DFT results

HfTi3N4 (Cmmm), +2% biaxial strain in the (001) plane by GGA-PBEsol → lattice constant a 6.176 Å, lattice constant b 8.751 Å, lattice constant c 3.001 Å, density 7.741 g/cm³, mean distance to the nearest neighbour 2.144 Å, shortest distance from Hf to its first shell of neighbours 2.189 Å
AgCrGeO4 (P6222, No. 180) by PBE+U → lattice constant a 6.324 Å, lattice constant c 9.184 Å
SnPt3S6Se2 (P3m1) by PBE+D3(BJ) → lattice constant a 3.647 Å, lattice constant c 20.06 Å, density 7.575 g/cm³, mean distance to the nearest neighbour 2.468 Å
ZrHf3Si4 (Pmm2, No. 25), 9 GPa by GGA-PBE → lattice constant a 3.837 Å, lattice constant b 7.599 Å, lattice constant c 4.542 Å, density 9.265 g/cm³, mean distance to the nearest neighbour 2.697 Å, shortest distance from Si to its first shell of neighbours 2.694 Å
GdIr2P2 (P3221, No. 154) by PBE+U → lattice constant a 6.678 Å, lattice constant c 7.119 Å
Cr2F5 (C2/c), -1.5% uniaxial strain along [010] by GGA-PBE → lattice constant a 8.072 Å, lattice constant b 7.404 Å, lattice constant c 7.221 Å, density 3.588 g/cm³, mean distance to the nearest neighbour 1.935 Å, shortest distance from Cr to its first shell of neighbours 1.912 Å; vs measured: Cr2F5 (C2/c): a = 7.773, b = 7.54, c = 7.44 Å (single crystal, 295 K, single-crystal diffraction, on the paper's own axes)
ReRu (P3m1, No. 156), under biaxial strain of +3% in the (0001) plane by GGA-PBEsol → lattice constant a 2.807 Å, lattice constant c 21.26 Å, density 16.44 g/cm³, mean distance to the nearest neighbour 2.658 Å, shortest distance from Re to its first shell of neighbours 2.634 Å, longest distance from Re to its first shell of neighbours 2.807 Å
CdZnO2 (R3m, No. 160), +3% [0001] uniaxial strain by GGA-PBE → lattice constant a 3.391 Å, lattice constant c 17.74 Å, density 5.913 g/cm³, mean distance to the nearest neighbour 2.060 Å, shortest distance from Zn to its first shell of neighbours 1.982 Å, longest distance from Zn to its first shell of neighbours 2.069 Å